DFT results

- InLiSe (C2/m), P = 4 GPa: DFT (r2SCAN) unit-cell parameter a 6.350 Å, b 8.409 Å, lattice constant c 10.79 Å, ρ<sub>calc</sub> 4.636 g cm⁻³, ⟨d<sub>NN</sub>⟩ 2.455 Å, average distance from the Se site to its first coordination shell 2.414 Å
- ordered InP<sub>0.25</sub>As<sub>0.75</sub> (Pm): TPSS average volume per atom 28.5 Å³/atom
- hcp Cu (P6<sub>3</sub>/mmc), biaxial ε<sub>∥</sub> = +1%, (11-20) plane: MACE-MPA-0 (machine-learned potential) softest optical mode frequency at q = 0 (negative if unstable) 96.99 1/cm
- Ga4TeSeS2 (P3m1): PBE+D3(BJ) average volume per atom 24.1 Å³/atom
- LiMnS2 (R-3m), -2.25% biaxial strain in the (10-10) plane: DFT (r2SCAN) (remark: not the ground state) magnetization M 1.00 μ_B/atom
- PtPdTe<sub>2</sub>S<sub>2</sub> (P2/m): PET-OMat-S (machine-learned potential) average volume per atom 22.9 Å³/atom
- Ba2FeWO6 (Fm-3m): DFT (PBE) electronic DOS in a window of about ±0.2 eV centered on the Fermi energy 0.222 states/eV per atom, spin polarisation of the electronic states near the Fermi level -100 %, maximum spin magnetic moment on a single atom 3.826 Bohr magnetons; vs expt.: Ba2FeWO6 (I4/m): ordered moment 3.49 μB (for Fe, 10 K, neutron powder diffraction)
- Ge<sub>2</sub>Si<sub>9</sub>C (P3m1): GFN1-xTB (tight binding) incompressibility 98 GPa
- B1 GaAs: MACE-MPA-0 (machine-learned potential) average volume per atom 19.0 Å³/atom; vs expt.: GaAs (F-43m): volume 22.59 Å³/atom (diffraction)
- Ca<sub>3</sub>Au<sub>8</sub> (Im-3m), P = 6 GPa: DFT-LDA average volume per atom 19.7 Å³/atom
- Pb<sub>2</sub>HfTiO<sub>6</sub> (I4mm): DFT (PBEsol) heat of formation -2.53 eV/atom
- Zr<sub>2</sub>MnCoSe<sub>2</sub> (R3m): optB86b-vdW (remark: doubtful) electronic DOS in a window of about ±0.2 eV centered on the Fermi energy 0.064 states/eV per atom
- L12 Mg<sub>3</sub>Sn: PET-OMat-S (machine-learned potential) longitudinal wave speed c<sub>L</sub> in a polycrystal 4.366 km s⁻¹, speed of sound (shear waves, polycrystal) 2.287 km s⁻¹, Θ<sub>D</sub> (elastic) 269.9 K
- sinoite (Si<sub>2</sub>N<sub>2</sub>O): DFT-LDA directional harmonic mean hole mass ⟨1/m<sub>h</sub>*⟩⁻¹ 2.174 m_e
- BeCd<sub>2</sub>ZnSe<sub>4</sub> (Pm): DFT (PBEsol) computed energy gap 0.84 eV
- monoclinic InGaAl2O6 (Cm), -1% (001) biaxial strain: DFT-LDA average volume per atom 10.0 Å³/atom